Simulation summary

CoFe (space group Pm-3m) was studied in DFT-r2SCAN, where its formation energy from the elements equals -0.23 eV/atom.
MnFe₃ (space group #221) was studied in MACE-MPA-0 (machine-learned potential), where its polycrystalline shear modulus in the Voigt-Reuss-Hill approximation equals 95.92 GPa, its VRH-averaged elastic modulus E equals 219.7 GPa, its C11 equals 177.6 GPa, its C12 equals 65.94 GPa, its C44 equals 137.8 GPa and its VRH Poisson's ratio equals 0.145.
rhombohedral Sb (space group R-3m) (at 3 GPa) was studied in DFT-PBE, where its volume per atom equals 29.6 Å^3/atom. In experiments on Sb (R-3m) at ambient pressure, the volume is 29.96 Å³/atom (4 K, diffraction).
TaNbVN3 (space group P-6) (-4.5% biaxial strain in the (0001) plane, other dimensions held) was studied in DFT-PBE, where its E_strained − E_unstrained equals 105.4 meV per atom and its average in-plane normal stress (+ tensile, − compressive) equals -37.45 GPa.
Within DFT (LDA), a nanosheet of VTeSe (cell parameters taken from NbTeSe) (remark: doubtful) is found to have an electron work function of 5.24 eV.
Within SevenNet-0 (machine-learned potential), GaPO₄ (space group #82) (remark: without LO-TO splitting) is found to have a highest Γ-point phonon frequency of 1002 cm⁻¹.
FeBr3 (space group R-3) (-1.2% biaxial strain in the (0001) plane) was studied in rVV10, where its lattice parameter along the a axis equals 6.402 Å, its cell parameter along the c axis equals 17.97 Å, its theoretical density equals 4.616 g cm⁻³, its mean nearest-neighbour distance equals 2.483 Å, its distance from iron to the closest atom in its first coordination shell equals 2.483 Å and its distance from iron to the furthest atom in its first coordination sphere equals 2.649 Å. In experiments on unstrained FeBr3 (hexagonal, R-3), the density is 4.5 g/cm³. In experiments on unstrained FeBr3 (α-TiCl3 type, R-3), a = 6.42, c = 18.4 Å (X-ray diffraction).
Within DFT-PBEsol, InGa₂AlAs₄ (space group #115) (uniaxially strained by -2.4% along [100]) is found to have a wavenumber of the lowest-lying optical phonon at the Brillouin zone centre (negative if imaginary) of 49.30 cm⁻¹.
Within PET-OMat-S (machine-learned potential), Cd2AsCl (space group P3m1) is found to have a bulk modulus B of 24 GPa.
Cd₅ZnS₃Se₃ (space group #156) was studied in PET-OMat-S (machine-learned potential), where its C44 equals 15.08 GPa, its VRH Poisson's ratio equals 0.350, its longitudinal sound velocity v_l (polycrystalline) equals 3.816 km/s, its polycrystalline transverse sound velocity equals 1.834 km/s and its Debye temperature derived from elastic moduli equals 204.7 K.
Within r2SCAN+D3(BJ)-ATM, wurtzite AlP (space group P63mc) (+3% uniaxial strain along [1-100]) is found to have an E_strained − E_unstrained of 7.786 meV per atom and a uniaxial stress σ (positive in tension) of 4.112 GPa.
A sheet of SnSe was studied in DFT-r2SCAN, where its calculated band gap equals 2.54 eV.
Within DFT-r2SCAN, SnCdSeTe (space group #123) (cell parameters taken from SnGeSeTe) is found to have a calculated band gap of 0.00 eV.
Ti₂NbVN₄ (space group #12) (biaxially strained by +2.4% in the (001) plane) was studied in DFT-PBEsol, where its volume per atom equals 9.7 Å^3/atom.
CuInIr₄O₈ (space group #216) (uniaxially strained by -1.2% along [110]) was studied in MACE-MPA-0 (machine-learned potential), where its E_strained − E_unstrained equals 0.181 meV per atom and its uniaxial stress σ (positive in tension) equals -0.359 GPa.
Within DFT-HSE06, zincblende GaSb (space group #216) is found to have a calculated band gap of 0.26 eV. In experiments on GaSb (F-43m), the band gap is 0.73 eV (298 K).